PdTaNbS6, sheet, +1% biaxial strain in its plane by AM05 => density of states within about 0.2 eV of the Fermi energy 0.167 states/eV per atom
WVS2Te2, sheet, +3% biaxial strain in its plane by DFT (PBEsol) (remark: doubtful) => density of states within about 0.2 eV of the Fermi energy 0.501 states/eV per atom
rutile germania, 2.5 GPa by hybrid DFT (HSE06) => theoretical electronic band gap 3.68 eV [expt.: GeO2 (rutile, P42/mnm) at ambient pressure: band gap 4.68 eV]
YbNb2O6 [P4/mmm] by DFT (PBEsol) => formation energy per atom -3.04 eV/atom
Ba2AlNbO6 (barium aluminum niobate) [Fm-3m, #225] by DFT (PBE) => lowest Γ-point phonon frequency excluding acoustic modes (imaginary reported as negative) 136.8 cm⁻¹
NiCO3 (nickel(II) carbonate) [R-3c, #167], (10-10)-layered antiferromagnetic order by DFT (PBE) => largest atomic spin magnetic moment 1.605 μB, total energy relative to the FM-initialised calculation -18.45 meV per Ni atom [expt.: NiCO3 (R-3c): ordered moment 1.9 μB (for Ni, at 4.5 K, by neutron diffraction, on a powder)]
Hf1 O4 Sn1 [F-43m, #216] by DFT (PBE) => average volume per atom 30.0 A^3/atom
Au3TaSe3S [R3m] by DFT (PBE) => formation energy per atom -0.35 eV/atom